Calculated properties

Fe2Ni (space group P-3m1, no. 164) (-0.75% biaxial strain in the (10-10) plane) was studied in PBEsol (remark: doubtful), where its spin polarisation near the Fermi level equals -46.52 %.

Within rSCAN, a two-dimensional (2D) nanosheet of Cl3In (remark: doubtful: it includes the strain energy of another functional's geometry) is found to have a formation energy of -1.39 eV per atom.

KMoS2 (space group P-1) (-2% uniaxial strain along [100]) was studied in PBEsol, where its lattice constant a equals 6.620 Å, its lattice constant b equals 6.877 Å, its lattice constant c equals 7.506 Å, its density equals 4.398 g/cm³, its mean distance to the nearest neighbour equals 2.537 Å and its shortest distance from S to its first shell of neighbours equals 2.359 Å.

Within PBE, ordered HgGa0.5Al0.5O2 (space group P-3m1, no. 164) is found to have a density of 8.854 g/cm³, a mean distance to the nearest neighbour of 2.092 Å, a lattice constant a of 2.995 Å, a lattice constant c of 13.56 Å and a mean distance from the Hg site to its 2 nearest neighbours of 2.410 Å.

CHfSiW (space group R3m, no. 160) (-2% uniaxial strain along [1-100]) was studied in PBEsol, where its lattice constant a equals 3.146 Å, its lattice constant c equals 19.24 Å, its density equals 12.02 g/cm³, its mean distance to the nearest neighbour equals 2.262 Å, its shortest distance from Si to its first shell of neighbours equals 2.603 Å and its longest distance from Si to its first shell of neighbours equals 2.849 Å.

B2CoMn (space group P21/m, no. 11) was studied in PBEsol (remark: not the ground state; doubtful), where its net magnetic moment equals 0.00 μB per atom. When Co0.5Mn0.5B (alloy, Pnma) is measured, the saturation moment per atom is 0.4245 μB (VSM).

B4SbP3 (space group P-43m) was studied in HSE06, where its computed smallest direct gap equals 1.642 eV.

ordered YSc0.5Al0.5N2 (space group P2/m, no. 10) was studied in PET-OMAD-S (machine-learned potential), where its shear modulus (Hill average) equals 109.0 GPa, its Young's modulus (Hill average) equals 271.7 GPa, its Poisson's ratio (Hill average) equals 0.247, its longitudinal speed of sound in a polycrystal equals 7.844 km/s, its transverse speed of sound in a polycrystal equals 4.550 km/s and its elastic Debye temperature equals 655.6 K.